Computed values

Crystal & Space group & Method & Result & measured \\
\hline
AgInGeS4 & I-4 & r²SCAN+rVV10 & calculated E_g^dir 2.14 eV & - \\
RbTlSbF5 & Cm & HSE06 & calculated E_g^dir 5.08 eV & - \\
KCuF4 & Cmc2_1 & HSE06+D3 & calculated E_g^dir 3.57 eV; density 3.58 g cm⁻³ & - \\
Tl2TeCl6 & Fm-3m & HSE06 & calculated E_g^dir 3.43 eV & - \\
Na3AsF6 & C2/m & HSE06 & calculated E_g^dir 6.56 eV & - \\
CeU2O6 & P-1 & r²SCAN+U & calculated E_g^dir 0.13 eV & - \\
K2PdBr2Cl2 & Cmmm & r²SCAN+rVV10 & calculated E_g^dir 1.36 eV & - \\
CsCaBi & P4/nmm & HSE06 & calculated E_g^dir 1.70 eV & - \\
In2Al3P5 & I-4m2 & HSE06 & calculated E_g^dir 2.30 eV & - \\
Cs2ZnCoO4 & I-4 & r²SCAN & calculated E_g^dir 1.36 eV & - \\
double perovskite Cs2NaScBr6 & - & HSE06 & calculated E_g^dir 4.54 eV & - \\
Cs3NiO2(CO3) & P-1 & r²SCAN+U & calculated E_g^dir 1.54 eV & - \\
Sc2Cl3 & C2/m & HSE06 & calculated E_g^dir 1.12 eV & - \\
BaPd(SeO3)2 & C2/c & r²SCAN+rVV10 & calculated E_g^dir 2.25 eV & - \\
AgCuF3 & C2/c & r²SCAN & calculated E_g^dir 1.38 eV & - \\
Bi3O4Br & P4/mmm & HSE06 & calculated E_g^dir 2.58 eV & - \\
Si9Sb & P2/m & HSE06 & calculated E_g^dir 0.92 eV & - \\
CrXeF6 & P2_1/c & r²SCAN+U+rVV10 & calculated E_g^dir 1.59 eV & - \\
Rb2GeI2Cl4 & I4/mmm & r²SCAN+rVV10 & calculated E_g^dir 0.90 eV & - \\
cubic perovskite cesium metatantalate & - & HSE06 & calculated E_g^dir 3.12 eV & - \\
CuCl2 & C2/m & PBE & calculated E_g^dir 0.69 eV & - \\
RbGaF4 & P4/mbm & HSEsol & calculated E_g^dir 8.17 eV; density 4.40 g cm⁻³; energy relative to competing phases -15 meV atom⁻¹ & - \\
Ra2BiScO6 & Fm-3m & HSE06 & calculated E_g^dir 3.15 eV & - \\
lead hafnium oxide & R-3c & PBE & calculated E_g^dir 2.75 eV & PbHfO3 (perovskite, Pbam): band gap = 3.4 eV (optical measurement) \\
CoVO(PO4) & C2/c & r²SCAN+rVV10 & calculated E_g^dir 0.41 eV & - \\
SrAl2TeSe3 & C2 & HSEsol & calculated E_g^dir 3.54 eV; calculated band gap with SOC 3.30 eV; density 4.35 g cm⁻³; energy relative to competing phases 33 meV atom⁻¹ & - \\
KTaN2 & Pna2_1 & HSE06 & calculated E_g^dir 3.66 eV & KTaN2 (Pbca): band gap = 2.5 eV (powder, diffuse reflectance) \\
Si2O(BO3)2 & C2 & HSE06 & calculated E_g^dir 7.90 eV & - \\
ZnIr2Te4 & Fd-3m & HSE06 & calculated E_g^dir 1.37 eV & - \\
TlF3 & Pm-3m & r²SCAN & calculated E_g^dir 2.67 eV & - \\
Cs2Tl2SI2 & I4/mmm & HSE06 & calculated E_g^dir 1.03 eV & - \\
Na3RhH4 & Immm & HSE06 & calculated E_g^dir 0.28 eV & - \\